{"formula": "ScAlN2", "sg": "P3m1", "case": "-3% biaxial strain in the (0001) plane", "xc": "GGA-PBE", "remark": "without LO-TO splitting", "maximum zone-center phonon frequency (no LO-TO splitting) [cm⁻¹]": 683}
{"formula": "monoclinic In2GaAlO6", "sg": "#8", "xc": "HSE06@PBE", "calculated minimum direct band gap [eV]": 3.517}
{"formula": "tetragonal Ta2VO6", "sg": "#113", "xc": "PET-OMat-S (machine-learned potential)", "B0 [GPa]": 176}
{"formula": "PbSi3C3Sn", "sg": "P3m1", "xc": "r2SCAN+rVV10", "remark": "doubtful: the k-mesh, or the interpolation on it, may be too coarse", "N(E) within ~0.2 eV of EF [states/eV per atom]": 0.179}
{"formula": "hcp nickel", "case": "(0001) in-plane biaxial strain of +3%, no out-of-plane cell relaxation", "xc": "rSCAN", "net magnetization [μB/atom]": 0.68, "observed": "unstrained Ni (Fm-3m): saturation moment per atom = 0.6155 μB"}
{"formula": "zincblende SiGe", "case": "(001) in-plane biaxial strain of -2.25%, no out-of-plane cell relaxation", "xc": "Tersoff (force field)", "lowest zone-centre optic mode frequency (negative when imaginary) [cm⁻¹]": 465.9}
{"formula": "hexagonal WS2 (tungsten disulphide)", "sg": "#194", "case": "uniaxially strained by +3% along [1-100]", "xc": "PET-OMat-S+D3(BJ) (machine-learned potential)", "energy difference ΔE with respect to the unstrained lattice [meV atom⁻¹]": 10.33, "longitudinal stress in uniaxial tension (+) or compression (−) [GPa]": 6.214}
{"formula": "tetragonal ZrTi3O8", "sg": "#115", "case": "(001) in-plane biaxial strain of +2.4%, no out-of-plane cell relaxation", "xc": "GFN1-xTB (tight binding)", "energy difference ΔE with respect to the unstrained lattice [meV atom⁻¹]": 12.17, "mean in-plane stress (negative in compression) [GPa]": 6.913}
{"formula": "monoclinic CdZnW2O8", "sg": "#3", "case": "uniaxially strained by +0.8% along [001]", "xc": "GGA-PBE", "remark": "doubtful", "harmonic mean of the directional hole effective masses [m0]": 1.196}
{"formula": "MoCo2Al", "sg": "Fm-3m", "case": "-1.5% uniaxial strain along [001]", "xc": "r²SCAN", "N(E) within ~0.2 eV of EF [states/eV per atom]": 0.552, "average Fermi velocity [10⁵ m/s]": 3.162, "spin polarization near the Fermi level [%]": 92.03, "maximum local spin moment [μ_B]": 1.320}
{"formula": "cubic KNbO3 (potassium niobium oxide)", "sg": "#221", "case": "uniaxially strained by -2.4% along [111]", "xc": "GGA-PBE", "remark": "doubtful: the result may have an error that comes from the set-up or the analysis", "me* [m0]": 0.39}
{"formula": "CaZn3O4", "sg": "Cm", "xc": "GGA-PBE", "calculated minimum direct band gap [eV]": 1.315}
{"formula": "Ba3CaBr8", "sg": "Pm-3m", "xc": "GGA-PBE", "ρ_calc [g/cm³]": 4.078, "average nearest-neighbor distance [angstrom]": 3.228, "cell parameter a [angstrom]": 7.631, "mean distance d_avg of the 10 nearest atoms from the Br site [angstrom]": 3.612}
{"formula": "trigonal Cu2SSe", "sg": "#156", "case": "uniaxially strained by +1.5% along [0001]", "xc": "GGA-PBE", "cell parameter a [angstrom]": 3.878, "c-axis lattice parameter [angstrom]": 17.38, "ρ_calc [g/cm³]": 5.239, "average nearest-neighbor distance [angstrom]": 2.315, "shortest S–neighbor distance in the first coordination shell [angstrom]": 2.246, "d_max from S to its first coordination shell [angstrom]": 2.419}
{"formula": "tetragonal KTi2CP", "sg": "#99", "case": "(110) in-plane biaxial strain of -2.25%, no out-of-plane cell relaxation", "xc": "GGA-PBEsol", "remark": "doubtful", "N(E) within ~0.2 eV of EF [states/eV per atom]": 0.324}
{"formula": "monoclinic InGaAs2", "sg": "#8", "case": "uniaxially strained by +2.4% along [100]", "xc": "MACE-MPA-0 (machine-learned potential)", "energy difference ΔE with respect to the unstrained lattice [meV atom⁻¹]": 3.137, "longitudinal stress in uniaxial tension (+) or compression (−) [GPa]": 1.589}
{"formula": "In2AsSb", "sg": "P-4m2", "xc": "GGA-PBE", "ΔEf [eV atom⁻¹]": -0.16}
{"formula": "BaSiF6", "sg": "P2/m", "xc": "r²SCAN", "V/N [Å³/atom]": 13.7, "observed": "BaSiF6 (R-3m): volume = 13.08 Å³/atom (diffraction)"}
{"formula": "rhombohedral WTiCAl", "sg": "#160", "xc": "PET-MAD-S 1.6 (machine-learned potential)", "C44 [GPa]": 85.25, "isotropic Poisson ratio (VRH)": 0.245, "polycrystalline longitudinal sound velocity [km/s]": 5.737, "transverse wave speed cT in a polycrystalline solid [km/s]": 3.332, "Debye characteristic temperature from elastic data [K]": 463.2}
{"formula": "monoclinic WMo2VSeO7", "sg": "#8", "xc": "r2SCAN+rVV10", "remark": "doubtful: it includes the strain energy of another functional's geometry", "ΔEf [eV atom⁻¹]": -1.92}
{"formula": "SrFCl", "sg": "P4/nmm", "case": "on the lattice of BaFCl", "xc": "GGA-PBE", "remark": "without LO-TO splitting", "maximum zone-center phonon frequency (no LO-TO splitting) [cm⁻¹]": 257}
{"formula": "PbSb2O6-type calcium metaantimonate", "xc": "r²SCAN", "V/N [Å³/atom]": 13.4, "observed": "volume = 13.27 Å³/atom (294 K, diffraction)"}
{"formula": "tetragonal Al6P5As", "sg": "#115", "case": "under an applied pressure of 4 GPa", "xc": "GGA-PBE", "calculated minimum direct band gap [eV]": 1.447}
{"formula": "trigonal WMoN2", "sg": "#164", "case": "+2% biaxial strain parallel to (0001)", "xc": "GGA-PBE", "remark": "doubtful", "energy difference ΔE with respect to the unstrained lattice [meV atom⁻¹]": 15.53}